Crystal, Space group, System, observed, Functional, Remark, Result
CLYC (YLiCs2Cl6), -, 6 GPa, YLiCs2Cl6 (Fm-3m) at ambient pressure: volume 28.82 Å³/atom (diffraction), PBE, -, volume per atom 25 Å³ per atom
WZrO5, Pm, "-4.5% (100) biaxial strain, out-of-plane dimension fixed", -, PBEsol, -, mean nearest-neighbour distance 1.862 Å; minimum distance from O to its nearest neighbors 1.764 Å; longest O–X distance (X = first-shell neighbor) 2.145 Å
AlAg, R-3m, at the lattice parameters of InAl, -, PW91, -, N(E) within ~0.2 eV of EF 0.413 states/eV per atom; average electron speed at the Fermi level 10.09 10⁵ m/s
AgP2BiSe6, -, "isolated sheet, biaxially strained in plane by -1.5%", -, PBE, -, mean nearest-neighbour distance 2.340 Å; geometric thickness (center to center of the outermost atoms) 3.622 Å; minimum distance from Se to its nearest neighbors 2.203 Å; longest Se–X distance (X = first-shell neighbor) 2.217 Å
RuBiO3, R3c, -, -, MACE-MPA-0 (machine-learned potential), -, VRH shear modulus G 36.33 GPa; E_Hill 99.25 GPa; elastic stiffness coefficient c11 211.5 GPa; elastic stiffness coefficient c12 155.1 GPa; elastic stiffness coefficient c13 92.69 GPa; elastic stiffness coefficient c33 116.0 GPa
Fe2SbPSe6, -, "isolated sheet, biaxially strained in plane by +1.5%", -, revPBE, doubtful, vacuum work function 4.3 eV
AlLuLa2O6, C2/m, -, -, LDA, -, heat of formation -3.8 eV per atom
BiSb3S2Te4, Cm, "ε_[100] = -0.8%, uniaxial", -, PBE+D3(BJ), -, longest Bi–X distance (X = first-shell neighbor) 3.212 Å; average transverse strain 0.230 %
SnTiBa2O6, P4/mmm, -0.5% equibiaxial strain in (001), -, PBEsol, -, volume per atom 13 Å³ per atom
Ru4Ta3Ti, Cmmm, -, -, PBE, -, density ρ 13.22 g/cm³; mean nearest-neighbour distance 2.691 Å; a-axis lattice constant 6.630 Å; b 12.28 Å; c-axis lattice parameter 3.070 Å; average of the 14 shortest interatomic distances from the Ta site 2.924 Å
Sn3SO6, P21/m, -, -, MACE-MPA-0 (machine-learned potential), doubtful: it includes the strain energy of another functional's geometry, heat of formation -1.5 eV per atom
NbPb2AlO6, Pmm2, -, -, SevenNet-0+D3(BJ) (machine-learned potential), without LO-TO splitting, highest Γ-point phonon frequency 679 cm^-1
hexagonal WC, P-6m2, -, -, PBEsol, -, DOS(EF) 0.147 states/eV per atom
lonsdaleite Si, -, -2.25% equibiaxial strain in (0001), "unstrained Si (diamond, Fd-3m): electronic permittivity 11.9 (298 K)", PBEsol, -, minimum optical phonon frequency ω_min at the Γ point (imaginary modes negative) 91.81 cm^-1; average high-frequency dielectric constant 13.47
In2Ag2Si, Cm, -, -, PBEsol, -, volume per atom 20 Å³ per atom
PbHgPt10Si2, Pmmm, -, -, PET-OMat-S (machine-learned potential), -, minimum optical phonon frequency ω_min at the Γ point (imaginary modes negative) 46.32 cm^-1
BiSbSeTe2, C2/m, -3% equibiaxial strain in (100), -, PET-MAD-S 1.6+D3(BJ) (machine-learned potential), -, energy relative to the unstrained structure 11.09 meV atom⁻¹; mean biaxial stress (tension positive) -1.912 GPa
GeSi3, P-4m2, -1% equibiaxial strain in (100), -, Tersoff (force field), -, volume per atom 20 Å³ per atom
TaSbO5, Cmmm, -, -, revPBE, -, heat of formation -1.9 eV per atom
Sn2YKO6, Amm2, 7.5 GPa, -, GLLB-SC, -, electron effective mass 0.29 m_e
PdTiSi2, Pmc21, -, -, PBEsol, -, N(E) within ~0.2 eV of EF 0.431 states/eV per atom
V, Im-3m, -, "longitudinal speed of sound 6 km/s (polycrystal, 293 K), transverse speed of sound 2775 m/s, or 2.775 km/s (polycrystal), Debye temperature 399.19 K (from elastic constants, zero-temperature value, extrapolated from 4 K)", CHGNet 0.3.0 (machine-learned potential), -, longitudinal wave velocity of the polycrystalline aggregate 5.967 km s⁻¹; polycrystalline transverse sound velocity 2.734 km s⁻¹; θD from elastic constants 385.7 K
LaAs, P63/mmc, 1 GPa, -, PBEsol, -, density ρ 6.179 g/cm³; mean nearest-neighbour distance 3.052 Å; minimum distance from La to any other atom 3.040 Å
Cd3SeTe2, P3m1, -, -, PBEsol, -, elastic stiffness coefficient c33 71.43 GPa; elastic stiffness coefficient c44 12.42 GPa; νH 0.353; longitudinal wave velocity of the polycrystalline aggregate 3.303 km s⁻¹; polycrystalline transverse sound velocity 1.575 km s⁻¹; θD from elastic constants 166.0 K